r²SCAN+rVV10 predicts that monoclinic BiPO₆FI (P2₁/c) has a calculated minimum direct energy gap of 3.89 eV. hybrid DFT (HSE06) gives BaRu2O8 (Fddd) a calculated minimum direct energy gap of 1.44 eV. r²SCANh gives CdTa2O6 (Pmn21) a calculated minimum direct energy gap of 4.15 eV, a calculated electronic band gap Eg with SOC included of 4.03 eV, a density ρ of 8.31 g/cc and an E_compound − E_competing phases of 48 meV per atom. hybrid DFT (HSE06) predicts that rhombohedral Zn₄GeO₆ (R3) has a calculated minimum direct energy gap of 3.02 eV and a density ρ of 4.98 g/cc. hybrid DFT (HSE06) gives NbVO5 (Pnma) a calculated minimum direct energy gap of 3.31 eV. DFT (r2SCAN) gives rhombohedral SrTiB₂O₆ (R3̄) a calculated minimum direct energy gap of 3.60 eV. hybrid DFT (HSE06) gives rhombohedral NbHfCd₂O₆ (R3) a calculated minimum direct energy gap of 3.34 eV and a density ρ of 6.26 g/cc. hybrid DFT (HSE06) gives rhombohedral VCu₃SeS₃ (R3m) a calculated minimum direct energy gap of 2.28 eV and a calculated electronic band gap Eg with SOC included of 1.88 eV. hybrid DFT (HSE06) predicts that RuAsSe (Pc) has a calculated minimum direct energy gap of 1.85 eV. HSE06+D3 predicts that HfSnS4 (P-3m1) has a calculated minimum direct energy gap of 2.49 eV and a density ρ of 5.48 g/cc. hybrid DFT (HSE06) gives monoclinic Ag₃LiSi₂O₆ (C2/m) a calculated minimum direct energy gap of 2.52 eV. HSE06+D3 gives cubic TcP (F4̄3m) a calculated minimum direct energy gap of 0.68 eV, a calculated electronic band gap Eg with SOC included of 0.33 eV, a density ρ of 6.37 g/cc and an E_compound − E_competing phases of 437 meV per atom. rev-vdW-DF2 predicts that AlSb(BO3)2 (C2) has a calculated minimum direct energy gap of 4.57 eV. hybrid DFT (HSE06) predicts that trigonal ULi₂P₂ (P3̄m1) has a calculated minimum direct energy gap of 1.28 eV. hybrid DFT (HSE06) gives orthorhombic NbSbO₅ (Cmcm) a calculated minimum direct energy gap of 4.34 eV, a calculated electronic band gap Eg with SOC included of 4.10 eV, a density ρ of 5.15 g/cc and an E_compound − E_competing phases of 13 meV per atom. HSEsol predicts that MgBe2S3 (Cmc21) has a calculated minimum direct energy gap of 4.88 eV, a density ρ of 2.33 g/cc and an E_compound − E_competing phases of 51 meV per atom. DFT (r2SCAN) gives tetragonal AlBeBS₄ (I4̄) a calculated minimum direct energy gap of 2.68 eV. hybrid DFT (HSE06) predicts that hexagonal V₂OsS₆ (P6₃/mcm) has a calculated minimum direct energy gap of 1.37 eV and a calculated electronic band gap Eg with SOC included of 1.22 eV. Experiment gives Ga0.25Al0.75N (alloy, wurtzite, P63mc) a band gap of 5.25 eV (film, 300 K, deep-UV photoluminescence). Experiment gives Ga0.25Al0.75N (alloy, P63mc) a band gap of 5.2 eV (film, doped, 295 K, photoluminescence). hybrid DFT (HSE06) predicts that orthorhombic ordered Ga₀.₂₅Al₀.₇₅N (Pmn2₁) has a calculated minimum direct energy gap of 4.97 eV and a calculated electronic band gap Eg with SOC included of 4.96 eV. hybrid DFT (HSE06) predicts that orthorhombic Al₃SbTe₃ (Pmm2) has a calculated minimum direct energy gap of 1.58 eV. As measured, As2Te3 (P21/c) has a band gap of 1.0 eV. hybrid DFT (HSE06) predicts that monoclinic arsenic(III) telluride (P2₁/c) has a calculated minimum direct energy gap of 1.29 eV. hybrid DFT (HSE06) gives monoclinic barium zinc fluoride (P2₁/c) a calculated minimum direct energy gap of 7.23 eV. hybrid DFT (HSE06) predicts that alpha-nickel sulphide has a calculated minimum direct energy gap of 2.56 eV. hybrid DFT (HSE06) predicts that monoclinic potassium silyl (P2₁/m) has a calculated minimum direct energy gap of 3.01 eV.